Crystal & Space group & Case & expt. & Theory & Formation energy [eV per atom] \\
\hline
Li₅GeP₃ & #12 & - & - & r2SCAN+rVV10 & -0.66 \\
CsVO2Cl2 & Pnma & - & - & r2SCAN & -2.17 \\
strontium rhenium oxide (SrReO₃) & #221 & - & - & r2SCAN & -2.30 \\
silver indium ditelluride & #141 & - & AgInTe2 (I-42d): formation enthalpy = -115 kJ/mol (at 298 K, by electromotive force measurements) & r2SCAN & -0.25 \\
titanium cobalt platinum hydride (TiCo₂PtH) & #123 & - & - & r2SCAN & -0.30 \\
manganese monoarsenide & #194 & - & MnAs (kaneite, P63/mmc): formation enthalpy = -57.3 kJ/mol (single crystal, 298.15 K) & r2SCAN & -0.42 \\
BaAl2SiS6 & Cc & - & - & r2SCAN+rVV10 & -1.44 \\
cobalt diboride & #191 & - & - & r2SCAN & 0.08 \\
intermetallic NiPt₃ & #123 & - & - & PBEsol & -0.05 \\
caesium silver indium bromide & #123 & - & - & HSEsol & -1.26 \\
zinc blende magnesium telluride & - & - & MgTe (wurtzite, P63mc): formation enthalpy = -1.084 eV/atom (298 K) & r2SCAN+rVV10 & -1.03 \\
MnThO & P21/m & no spin & - & r2SCAN+rVV10 & -1.53 \\
gamma-Si3N4 & Fd-3m & - & formation enthalpy = -776 kJ/mol (powder, oxide melt drop solution calorimetry) & PBE & -0.92 \\
lutetium scandium hafnium oxide (Lu₂Sc₂Hf₃O₁₂) & #2 & - & - & PBE & -3.50 \\
As2SeS & Pc & - & - & rev-vdW-DF2 & -0.08 \\
arsenic & #164 & - & As (γ, yellow, cubic): formation enthalpy = 3.5 kcal/mol (298 K, relative to gray alpha As) & r2SCAN+rVV10 & 0.10 \\
LuTiTaO6 & P21 & - & - & PBE & -3.12 \\
Sr₂Bi₂O₂Se₃ & #12 & - & - & r2SCAN & -1.69 \\
calcium yttrium arsenide (Ca₂YAs₂) & #164 & - & - & r2SCAN & -1.32 \\
Ag2Bi6Te5S5 & Pm & - & - & PBE & -0.24 \\
sodium zinc oxide (Na₂ZnO₂) & #14 & - & Na2ZnO2 (phase not stated): formation enthalpy = -188 kcal/mol, or -1.63 eV/atom (298 K) & r2SCAN & -1.52 \\
Tl₂BO₄F & #164 & - & - & r2SCAN+rVV10 & -1.27 \\
lead cobalt tungstate & #12 & - & - & r2SCAN & -1.69 \\
intermetallic TiMn₄BeGa₂ & #166 & - & - & r2SCAN & -0.22 \\
magnesium nickel sulfide (Mg₄NiS₅) & #164 & - & - & r2SCAN & -1.40 \\
Si2IBr4 & P-1 & - & - & r2SCAN+D4 & -0.53 \\
yttrium zirconium silicide (Y₃Zr₂Si₃) & #193 & - & - & PBE & -0.73 \\
magnesium nickel gallium oxide (Mg₂Ni₃GaO₈) & #160 & - & - & r2SCAN & -1.80 \\
AlSeCl₇ & #160 & - & - & r2SCAN+D4 & -1.07 \\
K₃TeBr & #148 & - & - & r2SCAN & -1.43 \\
ordered NaI₀.₅Cl₁.₅ & #194 & - & - & r2SCAN & -1.44 \\
MnFeVO6 & P21 & - & - & r2SCAN+U & -1.93 \\